beta-VO(SO4) (space group Pnma) by r2SCAN+U => percent change of axes for 1 percent of volume (a) 0.20, percent change of axes for 1 percent of volume (b) 0.11, percent change of axes for 1 percent of volume (c) 0.69
Y2NiCu3Ga4 (space group P-4m2) by r²SCAN => resistivity at 300 K (a) 18 μΩ cm, resistivity at 300 K (c) 33 μΩ cm
Ag2GeF6 (space group P21/c, No. 14), conduction electrons by HSE06 + SOC => highest power factor over relaxation time (300 K) 3.0 ×10¹⁰ W/(m K² s), highest power factor over relaxation time (600 K) 8.3 ×10¹⁰ W/(m K² s), highest power factor over relaxation time (900 K) 15 ×10¹⁰ W/(m K² s)
MgSeO4 (space group Cmce) by r²SCAN (remark: without LO-TO splitting) => highest zone-center phonon frequency 975 cm-1
Sr4BiAsO (space group I4mm) by r2SCAN and r2SCAN+rVV10 => largest Pockels coefficient 1.88 pm/V, largest n3r 38.6 pm/V, largest n3r over the permittivity along the field 2.76 pm/V
MgHg2Te3 (space group Cmc21, No. 36), conduction electrons by HSE06 + SOC => Seebeck coefficient at 600 K (doping 1e+18 per cm³) -274 μV/K, Seebeck coefficient at 600 K (doping 1e+19 per cm³) -113 μV/K
high quartz (SiO2), conduction electrons by r2SCAN + SOC => highest power factor over relaxation time (300 K) 3.1 ×10¹⁰ W/(m K² s), highest power factor over relaxation time (600 K) 8.5 ×10¹⁰ W/(m K² s), highest power factor over relaxation time (900 K) 15 ×10¹⁰ W/(m K² s)
Pt5TlAs (space group P4/mmm, No. 123), hole carriers by HSE06 + SOC => Seebeck coefficient at 900 K (doping 1e+18 per cm³) -5 μV/K, Seebeck coefficient at 900 K (doping 1e+19 per cm³) -5 μV/K, Seebeck coefficient at 900 K (doping 1e+20 per cm³) -4 μV/K, Seebeck coefficient at 900 K (doping 1e+21 per cm³) 7 μV/K
InGeSe3 (space group P-31m), electrons by HSE06 + SOC => Seebeck coefficient at 300 K (doping 1e+18 per cm³) -247 μV/K, Seebeck coefficient at 300 K (doping 1e+19 per cm³) -89 μV/K, Seebeck coefficient at 300 K (doping 1e+20 per cm³) -23 μV/K
Tl2HfSe3 (space group P21/m, No. 11) by r2SCAN+rVV10 => rms displacement along one axis at 298 K (Tl) 0.162 Å, rms displacement along one axis at 298 K (Hf) 0.102 Å, rms displacement along one axis at 298 K (Se) 0.111 Å
Sr2VO4Cl (space group Pbcm, No. 57), calculated at 600 K by r²SCAN => cubic forces at classical thermal displacements percent of harmonic 22, four phonon percent of heat carrying phonons scattering 16, tunnelling percent of conductivity 35
Ba2AlRuO6 (space group Fm-3m, No. 225), calculated at 300 K by r²SCAN => frequency below which heat is carried (50%) 62 cm-1, frequency below which heat is carried (90%) 261 cm-1
MgMn2O4 (space group Imma, No. 74), calculated at 300 K by r2SCAN+U => median free path (heat carriers) 71 nm, median speed (heat carriers) 3.8 km/s, median lifetime (heat carriers) 17 ps
Ba2YbSbO6 (space group Fm-3m) by r²SCAN (remark: without LO-TO splitting) => highest zone-center phonon frequency 753 cm-1
calcium ferrite-type SrSc2O4 by r²SCAN (remark: without LO-TO splitting) => highest zone-center phonon frequency 644 cm-1
Ti8ON7 (space group Fm-3m) by r²SCAN => mean linear thermal expansion (100 K) 2.0 ppm/K, mean linear thermal expansion (200 K) 4.9 ppm/K, mean linear thermal expansion (300 K) 6.5 ppm/K, mean linear thermal expansion (400 K) 7.4 ppm/K, mean linear thermal expansion (500 K) 7.9 ppm/K, mean linear thermal expansion (700 K) 8.3 ppm/K
silver subfluoride (Ag2F) (space group P-3m1) by r²SCAN => resistivity at 300 K (a) 11 μΩ cm, resistivity at 300 K (c) 80 μΩ cm; vs lab value: resistivity 90.9 μΩ cm (in the basal plane, 295 K, conductivity, along metallic layers)
Zn4SeS3 (space group P-43m) by r²SCAN => rms displacement along one axis at 0 K (Zn) 0.047 Å, rms displacement along one axis at 0 K (Se) 0.041 Å, rms displacement along one axis at 0 K (S) 0.049 Å
ZnIn2Te2Se2 (space group C2, No. 5) by r2SCAN+rVV10 and r2SCAN => elastic constant (C11) 83.0 GPa, elastic constant (C12) 28.5 GPa, elastic constant (C13) 11.5 GPa, elastic constant (C22) 46.5 GPa, elastic constant (C23) 24.7 GPa, elastic constant (C33) 56.5 GPa
Rb2KInF6 (space group Fm-3m, No. 225), hole carriers by r2SCAN + SOC => Seebeck coefficient at 300 K (doping 1e+18 per cm³) 807 μV/K, Seebeck coefficient at 300 K (doping 1e+19 per cm³) 609 μV/K, Seebeck coefficient at 300 K (doping 1e+20 per cm³) 410 μV/K, Seebeck coefficient at 300 K (doping 1e+21 per cm³) 211 μV/K
triclinic WO3 (space group P-1) by r²SCAN => static dielectric constant 38.2; vs lab value: WO3 (P21/c): static permittivity 300
ZrRhSi (space group Pnma) by r²SCAN => phonon-limited resistivity at 300 K 74.0 μΩ cm
Ca2SnO4 (space group Pbam) by r²SCAN => rms displacement at 298 K (O, a) 0.074 Å, rms displacement at 298 K (O, b) 0.078 Å, rms displacement at 298 K (O, c) 0.073 Å
AgCuF4 (space group P21/c, No. 14) by HSE06 => electronic permittivity 3.23, refractive index 1.80, birefringence 0.288, reflectance below the gap 0.081, electronic polarisability 7.94 Å³ per formula unit
AgCd2InS4 (space group I-42m, No. 121) by r2SCAN + SOC (remark: The undoped crystal's own electrons and holes change the coefficient by 10 μV/K or more up to 10¹⁸ per cm³ at 900 K, and the second set's often at heavier doping and lower temperature too. Those values hang on the gap, and on giving electrons and holes the same relaxation time. r2SCAN usually makes a gap too narrow. HSE06 gives these bands a gap of 1.77 eV) => undoped Seebeck coefficient (a, 600 K) -715 μV/K, undoped Seebeck coefficient (a, 900 K) -476 μV/K, undoped Seebeck coefficient (c, 600 K) -706 μV/K, undoped Seebeck coefficient (c, 900 K) -480 μV/K
ZnAl2Se2S2 (space group C2), holes by r2SCAN + SOC => Seebeck coefficient at 900 K (doping 1e+18 per cm³) 758 μV/K, Seebeck coefficient at 900 K (doping 1e+19 per cm³) 560 μV/K, Seebeck coefficient at 900 K (doping 1e+20 per cm³) 362 μV/K, Seebeck coefficient at 900 K (doping 1e+21 per cm³) 167 μV/K
GdCr3(BO3)4 (space group R32, No. 155) by r2SCAN+U => mean phonon frequency (Gd) 121 cm-1, mean phonon frequency (Cr) 326 cm-1, mean phonon frequency (B) 897 cm-1, mean phonon frequency (O) 528 cm-1
21H-SiC (space group P3m1) by r²SCAN (remark: without LO-TO splitting) => highest zone-center phonon frequency 973 cm-1; vs lab value: SiC (3-layer polytype, F-43m): highest zone-centre phonon 795 cm⁻¹ (Raman)
VF4 (space group P21/c, No. 14) by PBEsol+U (remark: without LO-TO splitting) => highest zone-center phonon frequency 773 cm-1
Bi4GeS7 (space group Cm), holes by HSE06 + SOC => Seebeck coefficient at 300 K (doping 1e+18 per cm³) 582 μV/K, Seebeck coefficient at 300 K (doping 1e+19 per cm³) 385 μV/K, Seebeck coefficient at 300 K (doping 1e+20 per cm³) 196 μV/K, Seebeck coefficient at 300 K (doping 1e+21 per cm³) 54 μV/K
CaMnP2O7 (space group P-1), at 300 K by r2SCAN+U => cubic forces at classical thermal displacements percent of harmonic 13, four phonon percent of heat carrying phonons scattering 12, tunnelling percent of conductivity 22
Ba2OBr2 (space group Ibam, No. 72) by r2SCAN+rVV10 => highest phonon frequency 422 cm-1, mean phonon frequency 134 cm-1, Debye temperature of the mean phonon frequency 258 K, widest phonon gap 81 cm-1, zero point energy 25.0 meV/atom, isochoric specific heat at 298 K 0.263 J/(g K)